According to rigid-ion Morse (force field), rutile-type silicon(IV) oxide (at p = 3 GPa) has an average volume per atom of 8 Å3/atom. When SiO2 (P42/mnm) at ambient pressure is measured, the volume is 7.75 Å³/atom (diffraction).